Simulation summary

Calculations on the (0 1 0) surface of AlGa2Li3S3Se3 in Cm, no. 8 (11.0 Å thick) with r²SCAN yield an average distance from each atom to its closest neighbor of 2.373 Å, a vertical distance between the film's topmost and bottommost nuclei of 11.03 Å and a shortest interatomic distance of 2.273 Å.

Calculations on a neutral Al-on-Zr antisite in D022 ZrAl3 in I4/mmm (36-atom cell, Al-rich) with r2SCAN+rVV10 (remark: doubtful: it includes the strain energy of another functional's geometry) yield an E_form of 0.90 eV.

With r²SCAN, we obtain for chalcopyrite CuSe2Tl an atomic volume of 25.7 Å3/atom. As measured, it has a volume of 24.81 Å³/atom (diffraction).

Calculations on HfSe2Te2Ti in P3m1, no. 156 with PBEsol (remark: doubtful: it includes the strain energy of another functional's geometry) yield a formation enthalpy of -0.99 eV per atom.

Calculations on BrClNi in R3m, no. 160 with LDA+U yield a net spin moment of 0.67 μB per atom.

Calculations on AsMgPSi in I2_12_12_1, no. 24 with PBEsol yield a volumetric mass density of 2.995 g cm⁻³, an average distance from each atom to its closest neighbor of 2.355 Å, a unit-cell edge length a of 5.786 Å, a b lattice parameter of 5.872 Å, a cell length c of 10.33 Å and an avg. distance from P to its 2 NNs of 2.258 Å.

Calculations on the (1 1 0) surface of TiV2W in Fm-3m, no. 225 (6.5 Å thick) with PBEsol yield a theoretical bandgap of 0.00 eV.

Calculations on silicon-I with PBEsol yield an atomic volume of 20.1 Å3/atom. Measurements on Si (Fd-3m) find a volume of 20.02 Å³/atom (diffraction).

With PBE, we obtain for a neutral H interstitial defect in C2SiTi in P6_3mc, no. 186 (supercell of 32 atoms) (remark: doubtful) a total spin magnetic moment of the cell of 0.209 μ_B and a highest spin magnetic moment among all atomic sites of 0.053 μ_B.

With PET-MAD-S 1.6 (machine-learned potential), we obtain for a neutral Pt vacancy (next to 3 S and 3 Se) in Sn2Pt2SSe7 in P3m1 (36-atom cell, from the pure elements) (remark: doubtful: it includes the strain energy of another functional's geometry) an E_form of 4.02 eV.

With r²SCAN, we obtain for a neutral vacancy on the Mo sublattice in Mo2Si10W3 in C2/m, no. 12 (supercell of 30 atoms) an average outward breathing displacement of the defect's nearest neighbours of -0.053 Å and a maximum atomic displacement in the host lattice of 0.081 Å.

Calculations on a neutral Ni vacancy in Ni2B in I4/mcm (24-atom cell) with PBE yield a density of states N(E) averaged over approximately EF ± 0.4 eV of 0.644 states/eV per atom.

Calculations on Hf2SSe4Sn2Te3 in P1, no. 1 with r²SCAN yield a hole effective mass (harmonic mean over directions) of 0.787 mₑ and an enthalpy of mixing ΔH_mix from the C2 end members HfSnS2Se2 and HfSnTe2Se2 of 4.064 meV atom⁻¹.

With PBEsol, we obtain for a neutral vacancy on the Fe sublattice in Co6FePt in P4/mmm, no. 123 (supercell of 32 atoms) an average outward breathing displacement of the defect's nearest neighbours of -0.035 Å and a maximum atomic displacement in the host lattice of 0.048 Å.

Calculations on the (0 0 1) surface of CoNiSi2 in P2_1, no. 4 (8.8 Å thick) with r2SCAN+rVV10 (remark: doubtful: it includes the strain energy of another functional's geometry) yield an E_surf of 1.67 J/m².

Calculations on CuPt-ordered GaInP2 in R3m, no. 160 with LDA yield a theoretical lowest direct bandgap of 0.529 eV. Experimentally, GaInP2 (R3m) has a band gap of 1.8 eV (CuPt-ordered, 298 K, approximate, spontaneously ordered sample).

With BLYP, we obtain for a neutral vacancy on the Hf sublattice (6-fold site) in Hf3N8Zr3 in Imm2, no. 44 (supercell of 28 atoms) (remark: doubtful) a total spin magnetic moment of the cell of 1.934 μ_B.

Calculations on Cu4IBr3 in P-43m with GFN1-xTB (tight binding) yield an electron effective mass m* of 0.28 mₑ.

With vdW-DF2, we obtain for the (10-10) surface of N3V2Zr in P-3m1, no. 164 (10.5 Å thick) a vacuum work function of 4.17 eV.

With revPBE+D3(BJ), we obtain for MgGeP2 in I-42d an atomic volume of 21.5 Å3/atom.

Calculations on the (1 0 0) surface of tantalum diarsenide in C2/m, no. 12 (16.2 Å thick) with PBEsol yield an E_surf of 1.74 J/m².

With PBEsol, we obtain for a (111) slab of indium (~9 Å thick, outermost In replaced by Sb) a theoretical bandgap of 0.00 eV.

Calculations on the (110) surface of Ni2ZnGa in P4/mmm (8.1 Å film) with r²SCAN yield a vacuum work function of 4.81 eV.

Calculations on Cu2F5Li in Cmcm, no. 63 with r²SCAN yield a net spin moment of 0.25 μB per atom.